PET-OMat-S+D3(BJ) (machine-learned potential) predicts that HfSn₂S₆ (space group C2/m) (at 1.5 gigapascals) has a cell volume per atom of 21.4 Å3/atom.
PET-OMat-S (machine-learned potential) predicts that γ-P₃N₅ (biaxially strained by +2.4% in the (001) plane) has a cell volume per atom of 10.0 Å3/atom. Measurements on unstrained P3N5 (Imm2) find a volume of 9.25 Å³/atom (diffraction).
PBE predicts that VPt₃ (space group Pm-3m) (biaxially strained by -1% in the (111) plane) (remark: doubtful) has a Fermi velocity averaged over the Fermi surface of 2.566 10⁵ m/s.
RPBE predicts that Ag₃FBr₂ (space group P-3m1) (remark: without LO-TO splitting) has a maximum zone-center phonon frequency (no LO-TO splitting) of 177 cm⁻¹.
vdW-DF-C09 gives ZrTi₃O₈ (space group Cm) (biaxially strained by +1.5% in the (010) plane) a conduction-band effective mass of 0.71 mₑ.
PBE gives TaHfWC3 (space group Imm2) a ΔE_f of -0.52 eV atom⁻¹.
PBE gives Hf2As2S (space group P-3m1) (remark: doubtful) a total (electronic + ionic) dielectric constant of 89.8.
PBEsol predicts that HgCdSe₂ (space group P3m1) has a density ρ of 6.847 g/cm^3, a mean NN distance of 2.642 angstrom, an a-axis length of 4.324 angstrom, a c-axis length of 7.055 angstrom and an average Cd-site bond length (4 nearest neighbors) of 2.637 angstrom.
PBEsol predicts that AuO2 (space group Fd-3m) (remark: doubtful: it includes the strain energy of another functional's geometry) has a ΔE_f of 0.28 eV atom⁻¹.
PBE+D3(BJ) gives tsumoite (BiTe) (biaxially strained by +2.4% in the (0001) plane) a strain energy of 7.459 meV/atom and an average in-plane stress (tensile positive) of 1.443 GPa.
PBE predicts that ScInO3 (space group R32) has a ΔE_f of -2.52 eV atom⁻¹.
PBE predicts that TiSiC₂ (space group P6₃mc) (biaxially strained by -1.5% in the (0001) plane) has a cell volume per atom of 11.6 Å3/atom.
PBE+U gives K3Na3CoO4 (space group P63mc) a maximum local spin moment of 2.620 Bohr magnetons.
r2SCAN+rVV10 predicts that GeBiSb3Te7 (space group P3m1) has a hole effective mass m_h* harmonically averaged over directions of 0.089 mₑ.
HSE06@PBE predicts that LaTaO₄ (space group P-4m2) has a calculated min. direct gap of 4.382 eV.
LDA gives La2Co3Cu3 (space group Pmmm) (-1.2% biaxial strain in the (001) plane) a maximum first-shell bond length around cobalt of 2.966 angstrom.
RPBE predicts that GaAlAs₂ (space group P3m1) has a cell volume per atom of 24.6 Å3/atom.
PBE gives TiAl (space group Pnma) a density of states within about 0.4 eV of the Fermi energy of 0.719 states/eV per atom.
PBEsol gives Hf₃V₃Al₆C₁₀ (space group P-3m1) (biaxially strained by -1.5% in the (0001) plane) a cell volume per atom of 10.6 Å3/atom.
PBE0@PBE predicts that In₂SeS (space group R3m) has a calculated bandgap of 1.75 eV.
PBE gives cubic perovskite KTaO₃ (biaxially strained by +2% in the (001) plane, cell otherwise fixed) a calculated bandgap of 1.98 eV. In experiments on unstrained KTaO3 (perovskite, Pm-3m), the band gap is 3.5 eV (approximate).
PBE predicts that L10 NiFe (biaxially strained by +0.5% in the (001) plane) has a cell volume per atom of 11.4 Å3/atom. Measurements on unstrained NiFe (P4/mmm) find a volume of 11.49 Å³/atom (diffraction).
PBEsol gives PdNi6In5 (space group Imm2) (+1% biaxial strain in the (001) plane) a density of states within about 0.4 eV of the Fermi energy of 0.615 states/eV per atom, a strain energy of 1.951 meV/atom and an average in-plane stress (tensile positive) of 1.973 GPa.
revPBE+D3(BJ) predicts that Cs4Sb3Br3 (space group Cm) (remark: doubtful: it includes the strain energy of another functional's geometry) has a ΔE_f of -1.01 eV atom⁻¹.